First-principles data

Within optB88-vdW, the (110) surface of Sr2MgBi2 (Cmc21) (14.1 Å film) is found to have an ionization potential of 2.67 eV.
MoWSiGe3 (#8) was studied in vdW-DF3-opt2 (remark: doubtful: it includes the strain energy of another functional's geometry), where its formation energy equals -0.12 eV/atom.
A neutral interstitial H atom (H_i) in GaIr2Ta (#123) (32-atom supercell) was studied in r2SCAN, where its density of states within about 0.4 eV of the Fermi level equals 0.343 states/eV per atom.
LaY5As6 (C2/m) was studied in HSE06 (remark: doubtful: it includes the strain energy of another functional's geometry), where its formation energy equals -1.81 eV/atom.
Within optB88-vdW, L12 Rh3Ta is found to have a density of states within about 0.4 eV of the Fermi level of 0.629 states/eV per atom.
Within PET-OMAD-S (machine-learned potential), MoW2Nb3 (#99) is found to have an elastic constant C44 of 60.18 GPa, a Poisson's ratio (Hill average) of 0.349, a longitudinal speed of sound in a polycrystal of 4.909 km/s, a transverse speed of sound in a polycrystal of 2.363 km/s and an elastic Debye temperature of 310.8 K.
Within LDA, Al3CuRu2 (#51) (remark: doubtful: it includes the strain energy of another functional's geometry) is found to have a formation energy of -0.55 eV/atom.
Within LDA, a slab cut parallel to the (110) plane of Al5NiRh2Ru2 (thickness t ≈ 8 Å) is found to have a work function of 4.82 eV.
Within r²SCAN-L, the (11-20) surface of YPt2Ga (P63/mmc) (10.8 Å film) is found to have a work function of 3.87 eV.
GaInAsSb (#17) was studied in r2SCAN, where its lattice constant a equals 6.117 Å, its lattice constant b equals 6.159 Å and its lattice constant c equals 6.095 Å.
PtCo2Y5 (#69) was studied in optPBE-vdW, where its density of states within about 0.4 eV of the Fermi level equals 0.931 states/eV per atom.
Within r2SCAN, RuLa5Se4(100) (#87) (9.5-Å-thick slab) is found to have a work function of 2.34 eV.
Lu6PS4 (#63) was studied in HSE06, where its volume equals 20.4 Å³/atom.
Within r2SCAN, wolframite-type WNiO4(110) (7.1-Å-thick slab) (remark: not the ground state) is found to have a surface energy of 0.95 J/m2.
Within optB88-vdW, VTi2Si2Ge(010) (#65) (4.3-Å-thick slab) (remark: doubtful: it includes the strain energy of another functional's geometry) is found to have a surface energy of 1.20 J/m2.
Cu2NiMn(100) (#119) (5.4-Å-thick slab) was studied in PBEsol, where its work function equals 4.57 eV.
Within TM, the (001) surface of YS2 (P21/c) (7.7 Å film) (remark: doubtful: it includes the strain energy of another functional's geometry) is found to have a surface energy of 0.82 J/m2.
A W atom occupying a Ta lattice site (WTa) in Ta2ScK3O9 (#164) (16.7% W-doped) was studied in PBEsol, where its density of states within about 0.4 eV of the Fermi level equals 0.505 states/eV per atom.
Bi2S2Se(010) (#71) (11.1-Å-thick slab) was studied in LAK (remark: doubtful: it includes the strain energy of another functional's geometry), where its surface energy equals 0.16 J/m2.
Within HSE06, Pd4Pt5Ru(110) (#123) (3.9-Å-thick slab) is found to have a density of states within about 0.2 eV of the Fermi level of 0.824 states/eV per atom.
A Sr atom occupying a Ru lattice site (SrRu) in RuO2 (#205) (on 1 of 8 sublattice sites) was studied in PBEsol, where its density of states within about 0.4 eV of the Fermi level equals 0.618 states/eV per atom.
thoreaulite (SnTa2O6) was studied in PBEsol0+SOC, where its volume equals 12.6 Å³/atom. When SnTa2O6 (Cc) is measured, the volume is 12.85 Å³/atom (diffraction).
Within SOGGA, NiLu(010) (#62) (8.0-Å-thick slab) (remark: doubtful: it includes the strain energy of another functional's geometry) is found to have a surface energy of 1.67 J/m2.
A neutral Fe vacancy defect (VFe) (12-fold site) in GaFe7N2 (#225) (40-atom supercell) was studied in PBEsol, where its density of states within about 0.4 eV of the Fermi level equals 1.135 states/eV per atom, its spin polarisation near the Fermi level equals -18.64 % and its largest spin moment on one atom equals 2.945 μB.